## B1 BeO
r²SCAN0 results
atomic volume: 5.8 A^3/atom
expt.: BeO (P63mc): volume 6.90 Å³/atom (diffraction)

## C2 Mo1 Nb1 (P-62m, hexagonal)
r2SCAN results
atomic volume: 10.9 A^3/atom

## Ag1 Al1 Zr1 (P-62m, hexagonal)
PET-OMAD-S (machine-learned potential) results
atomic volume: 18.3 A^3/atom

## MnNiV2O7 (C2), -3% uniaxial strain along [001]
HSE06 results
remark: not the ground state; doubtful: it relaxed to a cell whose proportions differ from the given one's by over 8%
atomic volume: 12.3 A^3/atom

## C<sub>6</sub>H<sub>10</sub>O<sub>3</sub> (P3<sub>2</sub>, trigonal)
HSE06+D3(BJ) results
atomic volume: 8.6 A^3/atom
expt.: volume 8.81 Å³/atom (180 K, diffraction)

## Se1 Te1 Ti2 (P-6m2, hexagonal)
SevenNet-l3i5 (machine-learned potential) results
atomic volume: 19.3 A^3/atom

## Ag1 Al1 Mo8 Nb4 Ti2 (C2/m, monoclinic), uniaxially strained by +1.6% along [100]
r2SCAN results
atomic volume: 16.3 A^3/atom

## Np3 Tl1 (Pm-3m, cubic)
PET-OMat-S (machine-learned potential) results
atomic volume: 25.3 A^3/atom
expt.: volume 26.16 Å³/atom (diffraction)

## Ag1 Au1 Co1 In1 (I-4m2, tetragonal), P = 3 GPa
r²SCAN+rVV10 results
remark: doubtful
atomic volume: 16.4 A^3/atom

## Fe4 Mo1 V5 (P4/mmm, tetragonal)
rVV10 results
atomic volume: 12.6 A^3/atom

## Be1 Cd3 Te4 (R3m, rhombohedral)
r2SCAN results
atomic volume: 32.1 A^3/atom

## Co1 In3 Sb3 (Fmm2, orthorhombic)
PBEsol results
atomic volume: 22.9 A^3/atom